AgTl (space group P4/mmm) | DFT (LDA) (remark: doubtful) | average Fermi velocity 11.66 10⁵ m/s
TlGaBi2 (space group P4/mmm), +1.6% uniaxial strain along [100], other dimensions held | DFT-PBEsol (remark: doubtful) | average Fermi velocity 6.287 10⁵ m/s
Ge (space group P6₃/mmc, #194) | DFT-PBEsol (remark: doubtful) | average Fermi velocity 12.38 10⁵ m/s
Sn₂AsBr (space group Amm2, #38), [100] axis strained uniaxially by -1.5% | rev-vdW-DF2 | average Fermi velocity 4.446 10⁵ m/s | E_strained − E_unstrained 0.883 meV per atom | stress along the uniaxial loading direction (positive for tension) -0.542 GPa
TaGe (space group Fm3̄m, #225), keeping the HfGe lattice | DFT-PBEsol (remark: doubtful) | average Fermi velocity 5.609 10⁵ m/s
AuSn₂ (space group Fm3̄m, #225), keeping the AuGa₂ lattice | DFT-PBEsol (remark: doubtful) | average Fermi velocity 10.85 10⁵ m/s
L12 PdPt₃, applied [110]–[001] shear of +3.6% | DFT-PBEsol (remark: doubtful) | average Fermi velocity 2.958 10⁵ m/s
GaAlNSb (space group R3m, #160) | DFT-PBE (remark: doubtful) | average Fermi velocity 8.907 10⁵ m/s
fcc La (space group Fm-3m) | optB86b-vdW | average Fermi velocity 4.150 10⁵ m/s
Nb3Sn (space group Pm-3m), -1% biaxial strain in the (111) plane | DFT-PBEsol (remark: doubtful) | average Fermi velocity 3.058 10⁵ m/s
L12 Ni₃Ge | DFT-r2SCAN | average Fermi velocity 1.672 10⁵ m/s | Voigt–Reuss–Hill shear modulus 95.76 GPa | Young's modulus (Voigt–Reuss–Hill average) 250.0 GPa | elastic modulus C11 307.8 GPa | elastic modulus C12 166.9 GPa | elastic modulus C44 117.6 GPa; vs experiment: C11 = 263 GPa (L12), C12 = 143 GPa (single crystal), C44 = 103 GPa (L12)
AuSb2 (space group Fm-3m) | DFT (LDA) | average Fermi velocity 11.45 10⁵ m/s | elastic modulus C11 103.3 GPa | elastic modulus C12 82.35 GPa | elastic modulus C44 -6.00 GPa
Mn₂CoPd (space group P4/mmm, #123), [001] axis strained uniaxially by +2% | DFT-PBEsol | average Fermi velocity 3.274 10⁵ m/s | spin polarization near the Fermi level 47.90 % | max. atomic spin moment m_s 3.451 μB | E_strained − E_unstrained 1.859 meV per atom | stress along the uniaxial loading direction (positive for tension) 2.318 GPa
CoAgZn₂ (space group P4/mmm, #123) | WC | average Fermi velocity 4.745 10⁵ m/s
CuAl3 (space group R-3m) | DFT-r2SCAN (remark: doubtful) | average Fermi velocity 10.48 10⁵ m/s
hexagonal close-packed Pd, ε_biax = -2% in the (101̄0) plane | DFT-PBE (remark: doubtful) | average Fermi velocity 2.344 10⁵ m/s
L12 Ni₃Si, keeping the Ni₃Ge lattice | DFT (LDA) | average Fermi velocity 1.668 10⁵ m/s | max. atomic spin moment m_s 0.000 μB
TiS₂ (space group P3̄m1, #164), ε_biax = +1.5% in the (0001) plane | DFT (LDA) | average Fermi velocity 3.512 10⁵ m/s | E_strained − E_unstrained 4.218 meV per atom | average in-plane normal stress (+ tensile, − compressive) 2.650 GPa
ZrN (space group P6₃/mmc, #194), ε_biax = -0.5% in the (112̄0) plane | DFT (LDA) (remark: doubtful) | average Fermi velocity 4.908 10⁵ m/s
body-centered cubic Al | DFT-PBEsol (remark: doubtful) | average Fermi velocity 16.39 10⁵ m/s
CdGeP₂ (space group R3m, #160), ε_biax = -1.5% in the (0001) plane | DFT-PBEsol (remark: doubtful) | average Fermi velocity 3.784 10⁵ m/s
Sn (space group Pm-3m) | rSCAN (remark: doubtful) | average Fermi velocity 13.56 10⁵ m/s
Fe2Ni (space group P-3m1), -1% biaxial strain in the (0001) plane | DFT-PBE | average Fermi velocity 3.044 10⁵ m/s | max. atomic spin moment m_s 2.481 μB | E_strained − E_unstrained 2.391 meV per atom | average in-plane normal stress (+ tensile, − compressive) -3.749 GPa
ZnCdAl (space group P4mm, #99) | DFT-PBEsol (remark: doubtful) | average Fermi velocity 10.46 10⁵ m/s